Computed values

| Formula | Space group | System | measured | Method | Volume [Å³ per atom] |
|---|---|---|---|---|---|
| TiTaC2 | R-3m | - | - | rSCAN | 10.6 |
| Nb$_{2}$CN | R$\bar{3}$m | (10$\bar{1}$0) biaxial strain, ε = -0.75% | - | DFT-PBEsol | 10.7 |
| GeSi5N8 | I-4 | +1% biaxial strain in the (001) plane | - | MACE-MPA-0 (machine-learned potential) | 10.1 |
| RuPtGeSi | P2$_{1}$ | - | - | DFT-PBE | 15.6 |
| ferric oxide | R$\bar{3}$c | +1.5% axial strain in the [1$\bar{1}$00] direction | unstrained Fe2O3 (R-3c): volume 10.04 Å³/atom (diffraction) | DFT-PBE | 8.8 |
| W$_{3}$MoB$_{8}$ | P3m1 | -1.6% axial strain in the [0001] direction | - | DFT-PBE | 9.2 |
| In$_{2}$AlAs$_{3}$ | Cc | - | - | MACE-MPA-0+D3(BJ) (machine-learned potential) | 26.5 |
| zinc germanium nitride | P3m1 | (0001) biaxial strain, ε = +0.75% | unstrained ZnGeN2 (Pna21): volume 11.40 Å³/atom (diffraction) | PBE+D3(BJ) | 12.0 |